First-principles data

[r2SCAN+D3(BJ)] YSc2InN4 (P2/m): minimum optical phonon frequency ω_min at the Γ point (imaginary modes negative) = 120.4 1/cm
[r2SCAN] Ca3AsI3 (Pm-3m): C44 = 15.86 GPa, Poisson's ratio (Voigt–Reuss–Hill average) = 0.234, longitudinal sound speed in the polycrystalline material = 3.941 km/s, isotropic aggregate V_S = 2.323 km/s, Θ_D (elastic) = 235.2 K
[r2SCAN] ZnHfO3 (Cm): directionally averaged hole effective mass (harmonic mean) = 2.722 m0
[r2SCAN] CuGaSn2O6 (R3) (remark: doubtful): near-Fermi-level density of states (DOS, window half-width ≈ 0.2 eV) = 0.143 states/eV per atom
[rSCAN] Al3P2As (P3m1), on the lattice of Ga3P2As: m_e* = 0.33 m0
[PBE+SOC] WZ InP, at a pressure of 0.5 GPa: calculated minimum direct band gap = 0.503 eV [experimental value: InP (P63mc): band gap 1.42 eV (nanostructure, 300 K, photoluminescence)]
[rev-vdW-DF2] chloromagnesite (MgCl2): mass density = 2.379 g/cm3, mean NN distance = 2.506 Å, cell length a = 3.631 Å, lattice constant c = 17.46 Å, average distance from the Mg site to its 6 nearest neighbors = 2.506 Å [experimental value: density 2.333 g/cm³ (hexagonal, calculated from X-ray cell), a = 3.632, c = 17.795 Å]
[r2SCAN] Ca2Hg2CTe (P-6) (remark: doubtful: it includes the strain energy of another functional's geometry): heat of formation = -0.06 eV atom⁻¹